Formula & Space group & System & Theory & Remark & Theoretical bandgap energy [eV] & experimental value \\
\hline
Zn2SSe & P3m1 & - & GW (G0W0@PBEsol) & - & 2.6 & - \\
HgZn3S2Se2 & P3m1 & - & GW (G0W0@PBE) & - & 1.5 & - \\
ZrWS$_2$ & Pmm2 & under uniaxial strain of -3% in the [010] direction, other dimensions fixed & DFT (PBE) & - & 0.0 & - \\
Zn2NCl & P3m1 & -1% biaxial strain in the (0001) plane & LDA (VWN) & - & 0.0 & unstrained Zn2NCl (Pna21): band gap = 3.21 eV \\
TiO$_2$ & Pnma & biaxially strained by +2% in the (010) plane, cell otherwise fixed & DFT (PBE) & - & 2.7 & TiO2 (TiO2(B)): band gap = 3.0 eV (n-type) \\
Mg3CdS3Se & Amm2 & - & hybrid DFT (HSE06) & - & 2.9 & - \\
ZrRuGe$_2$Si$_2$ & C2 & -1% [010] uniaxial strain & DFT (PBE) & - & 0.0 & - \\
Au$_4$VO$_4$ & I$\bar{4}$ & cell parameters taken from Ag$_4$VO$_4$ & DFT (PBE) & - & 0.0 & - \\
GeSiO4 & Cc & -2.4% biaxial strain in the (001) plane & DFT (PBE) & - & 4.4 & - \\
InCu$_7$O$_4$ & P2/m & under biaxial strain of +3% in the (100) plane & PBE0 & - & 1.4 & - \\
YTaO$_4$ & P$\bar{4}$m2 & cell parameters taken from InTaO$_4$ & DFT (PBE) & - & 2.5 & unstrained YTaO4 (phase not stated): optical gap = 5.2 eV (luminescence excitation spectrum) \\
RuFe & Cm & +1% biaxial strain in the (001) plane, other dimensions held & DFT (PBEsol) & doubtful & 0.0 & - \\
L12 Fe3Pt & Pm-3m & - & revPBE & - & 0.0 & - \\
cubic Heusler Mn3Ge & Fm-3m & - & revTPSS & doubtful & 0.0 & Mn3Ge (phase not stated): band gap = 0 eV (a metal, no gap) \\
ordered Ge$_{0.25}$Sn$_{0.75}$ & C2/m & at 2 gigapascals & LAK & - & 0.0 & - \\
hexagonal Na$_3$Sb & - & - & rVV10 & - & 0.3 & band gap = 1.1 eV (hexagonal, Na3As type, n-type) \\